Simulation summary

magnesium mercury telluride (MgHgTe2) (R3m), lithium interstitial by a hydrogen-like model (on r2SCAN+rVV10's band mass) (remark: a hydrogen-like estimate) => donor level below the CBM 0.01 eV, deepest defect transition level, from the nearer of the VBM and CBM 0.01 eV
calcium indium oxide (CaIn2O4) (Fd-3m) by HSE06 with spin-orbit coupling where it matters, over all directions => electron band mass 0.33 m_e
Ca2Pt7AlAs3 (I-4m2), (116) surface by RPBE => RPBE E_ads(O2, molecular) -1.08 eV
NiRhSn4 intermetallic (I422) by the RPA on formation and cohesion (on r2SCAN's orbitals) => atomisation energy per atom within the random phase approximation (RPA) 4.18 eV per atom
Rb2AgPS4 (P-1) by r2SCAN => volume per atom 27.6 A^3/atom
Ho (P-6m2), spin-paired calculation by r2SCAN => volume per atom 32.0 A^3/atom; vs measured: Ho (P63/mmc): volume = 31.12 Å³/atom (diffraction)
BaGaSiH (P3m1) by r2SCAN => heat of formation -0.53 eV per atom
3R-GaSe, neutral gallium vacancy, at the Ga-rich extreme by r2SCAN+rVV10 => formation enthalpy 2.51 eV